Simulation summary

HfZr3 in Pmm2
functional: r²SCAN
phonon-limited resistivity at 300 K: 41 μΩ cm

TaMo7 in P4/mmm
functional: HSE06
calculated band gap: 0.0 eV

WMo2 in Fmmm
functional: HSEsol+SOC
calculated band gap: 0.0 eV

hexagonal Sc$_2$CuAl$_3$ in P$\bar{6}$m2
functional: PBEsol
remark: doubtful
Drude plasma energy (along c): 4.592 eV

monoclinic ordered Cs$_{0.5}$K$_{0.5}$CdAs$_{0.25}$P$_{0.75}$ in Cm, under 0.5 GPa
functional: HSE06
calculated band gap: 0.9 eV

tetragonal CaTiGa in P4/nmm
functional: PET-MAD-S 1.6 (machine-learned potential)
elastic constant C44: 33.74 GPa
Poisson's ratio (Hill average): 0.260
longitudinal speed of sound in a polycrystal: 5.431 km/s
transverse speed of sound in a polycrystal: 3.091 km/s
elastic Debye temperature: 359.9 K

trigonal ZrHfNbN$_3$ in P3m1
functional: PET-OMat-S (machine-learned potential)
volume: 12 Å³/atom

lithium niobate-type magnesium titanium trioxide, (10$\bar{1}$0) in-plane biaxial strain of +2%
functional: r²SCAN
static permittivity: 21
experimental value: unstrained MgTiO3 (R-3): static permittivity = 17.5 (298 K)

alpha-silver aluminium oxide, (0001) in-plane biaxial strain of -0.5%
functional: DD-RSH-CAM
calculated band gap: 3.4 eV
experimental value: unstrained AgAlO2 (3-layer polytype, R-3m): band gap = 3.2 eV (powder, diffuse reflectance)

trigonal CaIrRhO$_6$ in P312, lattice parameters set to BaIrRhO$_6$ values
functional: r²SCAN
net moment: 0.2 μB/atom

In4NPSbAs in I-4
functional: HSE06
remark: doubtful: the gap is so narrow that the bands may be inverted
mean electron mass: 0.03 m_e

hexagonal BaRh$_3$Ge$_2$ in P6/mmm
functional: PBEsol
energy of formation: -0.7 eV/atom

trigonal ordered Cd$_{0.5}$Mg$_{0.5}$Se$_{0.25}$Te$_{0.75}$ in P3m1, shear strain of +1.5% between the [1$\bar{1}$00] and [11$\bar{2}$0] directions
functional: PBEsol
energy relative to the unstrained cell: 0.285 meV/atom
shear stress: 0.191 GPa

trigonal Mn$_2$PtNi$_9$ in P$\bar{3}$m1
functional: r2SCAN+rVV10
density of states within about 0.4 eV of the Fermi level: 0.791 states/eV per atom
spin polarisation near the Fermi level: -55.63 %
largest spin moment on one atom: 3.727 μB

tetragonal Na$_2$SrAsF in P4/mmm
functional: LDA
mean electron mass: 0.12 m_e

monoclinic CuAl$_2$Se$_3$I in Cm, under 2 GPa
functional: HSE12s+SOC
calculated smallest direct gap: 2.571 eV

Ge3Si in P3m1
functional: WC
remark: doubtful: the gap is so narrow that the bands may be crossed or inverted
calculated band gap: 0.0 eV

hexagonal close-packed iridium
functional: PET-OMAD-S (machine-learned potential)
elastic constant C44: 127.1 GPa
highest zone-centre vibration of the computed cell: 202.1 cm⁻¹
Poisson's ratio (Hill average): 0.288
longitudinal speed of sound in a polycrystal: 5.134 km/s
transverse speed of sound in a polycrystal: 2.802 km/s
elastic Debye temperature: 385.7 K
experimental value: Ir (Fm-3m): Poisson's ratio = 0.2495 (298 K, quasi-isotropic), longitudinal speed of sound = 5.32 km/s (polycrystal), transverse speed of sound = 3.29 km/s (polycrystal), Debye temperature = 420 K (calorimetric, limit T to 0 K)

trigonal In$_3$PAsSb in P3m1
functional: PBEsol
remark: without LO-TO splitting
top optical phonon: 295 cm-1

tetragonal ordered Hf$_{0.5}$Ti$_{0.5}$O$_2$ in I4$_1$md
functional: rev-vdW-DF2
volume: 12 Å³/atom

Sc2InAlGa2N6 in Pm
functional: optB88-vdW
remark: doubtful: it includes the strain energy of another functional's geometry
energy of mixing from Sc2InGa3N6 and Sc2InAl3N6 in the Pm structure: 8.81 meV/atom

hexagonal ordered W$_{0.75}$Mo$_{0.25}$Se$_2$ in P$\bar{6}$m2, (0001)-plane biaxial strain: +2.4%, cell clamped out of plane
functional: GFN1-xTB (tight binding)
remark: doubtful: it relaxed to a cell whose proportions differ from the given one's by over 8%
energy relative to the unstrained cell: 12.61 meV/atom
mean in-plane stress, positive in tension: 4.220 GPa

Ta2V3Mo in R-3m
functional: PBEsol
lowest optical phonon at the zone centre (negative if imaginary): 153.0 cm⁻¹
resistivity from phonons at 300 K (in the basal plane): 21.53 μΩ cm
resistivity from phonons at 300 K (along c): 16.31 μΩ cm
electron-phonon coupling constant λ: 0.217
electrons' mean free path at 300 K: 11.25 nm

rhombohedral ordered Hf$_{0.25}$Ti$_{0.75}$S$_2$ in R$\bar{3}$m
functional: LDA
shear modulus (Hill average): 32.42 GPa
Young's modulus (Hill average): 81.45 GPa
Poisson's ratio (Hill average): 0.256
longitudinal speed of sound in a polycrystal: 4.812 km/s
transverse speed of sound in a polycrystal: 2.755 km/s
elastic Debye temperature: 343.0 K